DFT results

monoclinic Hf3ZrS8 in #12, uniaxially strained by +0.8% along [001]
functional: rVV10
theoretical smallest direct gap: 0.783 eV

cubic AgNbO3
functional: PBE0
theoretical smallest direct gap: 3.742 eV
measured: AgNbO3 (Pbcm): band gap = 2.8 eV (polycrystal, UV-vis absorption)

monoclinic Hf2S3Se in #8
functional: PBE+D3(BJ)
theoretical smallest direct gap: 0.354 eV

trigonal GaAl2P3 in #156, in the InAl2P3 lattice
functional: HSE06
theoretical smallest direct gap: 2.568 eV

rhombohedral GeBiSbTe4 in #160, (0001) plane strained biaxially by -2%
functional: HSE06
theoretical smallest direct gap: 0.450 eV
measured: unstrained GeBiSbTe4 (trigonal, R-3m): band gap = 0.2 eV

trigonal Ga2TeSe in #164, (0001) plane strained biaxially by -2%
functional: HSE06@PBE
theoretical smallest direct gap: 1.447 eV
measured: GaTe0.5Se0.5 (alloy, monoclinic, C2/m): band gap = 1.8 eV (nanostructure, photoluminescence)

rhombohedral ScInAl2O6 in #146, (10-10) plane strained biaxially by -1%
functional: PBEsol
theoretical smallest direct gap: 3.435 eV

Mo2S3Se, two-dimensional crystal, +1% in-plane biaxial strain
functional: HSE06@PBE
theoretical smallest direct gap: 2.189 eV